Simulation summary

* V2WNi in P4/mmm: DFT-HSE06 atomic volume 13.1 Å3/atom
* Zr3Pt3AlGa2 in Amm2: DFT-r2SCAN atomic volume 17.7 Å3/atom
* Al6AsP5 in R3: DFT-PBEsol atomic volume 20.9 Å3/atom
* TiWCoPt in Pmmm: DFT-r2SCAN atomic volume 14.0 Å3/atom
* Ba2Sr2IrS6 in R32: LAK atomic volume 26.4 Å3/atom
* In5Bi in R32: DFT-PBEsol atomic volume 26.7 Å3/atom
* Sc6S5 in C2/m: DFT-HSE06 atomic volume 18.4 Å3/atom
* Pt10SeS7 in P1: PET-MAD-S 1.6 (machine-learned potential) atomic volume 17.1 Å3/atom
* Zr6IrBi2 in P-62m: DFT-r2SCAN atomic volume 22.6 Å3/atom
* Ag3Sn in P63/mmc: r2SCAN-L atomic volume 19.3 Å3/atom; vs experiment: Ag3Sn (Pmmn): volume = 18.49 Å³/atom (diffraction)
* La3BiIn4O12 in Pm: MACE-MPA-0 (machine-learned potential) atomic volume 14.4 Å3/atom
* vanadium(III) oxyfluoride (VOF) in Pnma: DFT-PBEsol atomic volume 9.7 Å3/atom
* BeSnPBi in Cc: DFT-HSE06 atomic volume 24.4 Å3/atom
* ZrCu2Si2 in I4/mmm: SevenNet-0 (machine-learned potential) atomic volume 14.5 Å3/atom
* Co3Sn4 in R-3m: r2SCAN+rVV10 atomic volume 17.7 Å3/atom
* GePtO4 in Cmmm: HISS atomic volume 9.8 Å3/atom